| Formula | Space group | Case | expt. | Functional | Atomic volume [Å^3/atom] |
|---|---|---|---|---|---|
| anatase-type ZrO2 | I41/amd | - | ZrO2 (P21/c): volume 11.73 Å³/atom (298 K, diffraction) | r2SCAN0 | 14.2 |
| Ta₄Hf₂Lu₄SiC₈ | P2/m | - | - | DFT-r2SCAN | 14.1 |
| TiZr₃Te₂ | P4mm | - | - | optB86b-vdW | 23.3 |
| Pd7S2 | P-4m2 | no spin | - | DFT-r2SCAN | 16.4 |
| InCdPS | R3m | - | - | HSE06+D3 | 24.6 |
| AlGaBeSbAsTe | P3m1 | - | - | r2SCAN+rVV10 | 24.6 |
| Zr₉CsSe₁₂ | P31m | treated as non-magnetic | - | DFT-r2SCAN | 27.0 |
| InTlO₂ | R32 | - | - | r2SCAN+rVV10 | 18.4 |